Experimentally, MgGa2O4 (spinel, Fd-3m) has a density of 5.298 g/cm³ (X-ray density). When tetragonal MgGa2O4 (magnesium gallate) in P4_122 is calculated with HSE06, the calculated Eg (direct) is 4.90 eV, the calculated energy gap including spin-orbit interaction is 4.76 eV, the density is 5.35 g/cm³ and the E_compound − E_competing phases is -42 meV atom⁻¹.
When hexagonal ScBr2 in P6_3/mmc is calculated with r²SCAN+D4, the volume is 26 A^3/atom.
We ran r²SCAN+rVV10 on monoclinic Se2S in C2 and found that its formation energy per atom is 0.0 eV/atom.
When triclinic GeSi38BC39As in P1 is calculated with r2SCAN, the G is 199 GPa and the E-modulus is 459 GPa.
When the (10-14) facet of hexagonal HfWN2 in P6_3/mmc is calculated with r2SCAN, the surface energy σ is 1.2 J/m2.
When monoclinic AgMgPO4·H2O in Pc is calculated with HSE06, the volume is 11 A^3/atom.
When the (01-1) facet of triclinic Cu2ZnGeTe2S2 in P1 is calculated with r²SCAN+rVV10, the surface energy σ is 0.6 J/m2.
We ran HSE06 on monoclinic TlSr2RuO6 in P2_1/c and found that its calculated Eg is 2.1 eV.
When the (331) facet of cubic HoPd2Pb in Fm-3m is calculated with r2SCAN, the work function Φ is 4.0 eV.
We ran r²SCAN+rVV10 on triclinic Ca10(AsO4)6(O2) in P1 and found that its self-trapping energy EST of a hole is 1.58 eV and its self-trapped hole level depth is 3.00 eV.
When Cr2Ge3O12 in C2/c is calculated with r²SCAN+rVV10, the volume is 10 A^3/atom.
We ran r2SCAN on CdZnSn2O6 in P-1 and found that its calculated Eg (direct) is 2.07 eV.
We ran r²SCAN+rVV10 on the (102) facet of tetragonal ZnIn2SiP4 in I-42m and found that its surface energy σ is 0.9 J/m2.
When LaAl(BO3)2 in R-3 is calculated with HSE06, the calculated Eg is 7.1 eV.
When triclinic Bi2Hg3OF10 in P1 is calculated with DD-r²SCANH with spin-orbit coupling, the calculated Eg is 5.4 eV.
Experiment gives Bi2Se3 (R-3m) a volume of 28.38 Å³/atom (diffraction). We ran vdW-DF3-opt2 on trigonal Bi2Se3 (bismuth selenide) in P-3c1 and found that its volume is 30 A^3/atom.
We ran r2SCAN on the (110) surface of TbZr2Ru3 in P4/mmm and found that its work function Φ is 3.9 eV.
When Ba3ZnSi2 in P21/c is calculated with HSE06, the formation energy per atom is -0.4 eV/atom.
When trigonal Re4TcC3 in P3m1 is calculated with r2SCAN, the volume is 11 A^3/atom.
We ran r2SCAN on the (103) surface of Sr2PaN3 in Fddd and found that its surface energy σ is 0.7 J/m2.
When tetragonal ZnP2 (zinc diphosphide) in P4_2/ncm is calculated with r²SCAN+rVV10, the net magnetic moment μ is 0.0 μ_B/atom.
When monoclinic NdCu2O4 in C2/c is calculated with r2SCAN, the density is 6.86 g/cm³ and the E_compound − E_competing phases is -42 meV atom⁻¹.
We ran r²SCAN+rVV10 on hexagonal Al3SbAs2 in P6_3mc and found that its volume is 25 A^3/atom.
We ran r2SCAN on CaThB4C2 in R-3m and found that its density is 5.80 g/cm³, its E_compound − E_competing phases is 70 meV atom⁻¹, its cohesive energy Ec is 6.45 eV/atom and its density of states at the Fermi level is 0.24 per eV per atom.